We ran r²SCAN on a neutral silicon-on-cobalt antisite in CoRhScSi2 in I-4m2, No. 119 (vs. pure elements, 25 atoms/cell) and found that its defect formation energy is 1.40 eV. We ran GGA-PBEsol on Nb2TiGe2 (100) in P4/mbm, No. 127 (film 10.1 angstroms in thickness) and found that its density of states N(E) averaged over approximately EF ± 0.2 eV is 0.855 states/eV per atom. When arsenic at the antimony position (site 5 of 5) in AlGa5PSb5 in P1, No. 1 (1-in-10 replacement) is calculated with GGA-PBEsol, the substitution energy is -0.52 eV. When TiHf5Te6 in P-62m, No. 189 is calculated with r2SCAN+rVV10+SOC, the volume is 22.8 Å³/atom. We ran SevenNet-l3i5 (machine-learned potential) on the (110) surface of VWGe4 in P4/mmm (9.3 Å film) and found that its γ_surf is 0.94 J/m². When Co substituting for Si in FeSi-type RuSi in P213 (1 in 16) is calculated with MN12-SX, the calculated largest gap near EF is 0.238 eV, the calculated electronic gap between occupied and empty levels is 0.238 eV, the total spin moment ms of the cell is 5 Bohr magnetons and the largest single-site spin moment (m_max) is 2.581 Bohr magnetons. As measured, undoped RuSi (P213) has a band gap of 0.26 eV (electrical transport). We ran HSE06+D3(BJ) on VS2 in R3m, No. 160 (remark: doubtful) and found that its calculated Eg is 0.40 eV. We ran HSE06 on a neutral Au vacancy in Pd5AuAs in P4/mmm (28-atom cell, from the pure elements) (remark: doubtful: it includes the strain energy of another functional's geometry) and found that its defect formation energy is 1.68 eV. When Cr5V4 (110) in I4/mmm, No. 139 (film 12.2 angstroms in thickness) is calculated with r²SCAN, the calculated Eg is 0.00 eV. We ran PET-OMat-S (machine-learned potential) on the (110) surface of Ni5As in C2/m (4.1 Å film) and found that its γ_surf is 1.54 J/m². When the (11-20) surface of Pb3Sn2STe4 in R3m (6.7 Å film) is calculated with r²SCAN, the γ_surf is 0.37 J/m². We ran SevenNet-l3i5 (machine-learned potential) on palladium at the platinum position in NiPtIr2La6 in R3, No. 146 (1-in-4 replacement) and found that its substitution energy is 0.86 eV.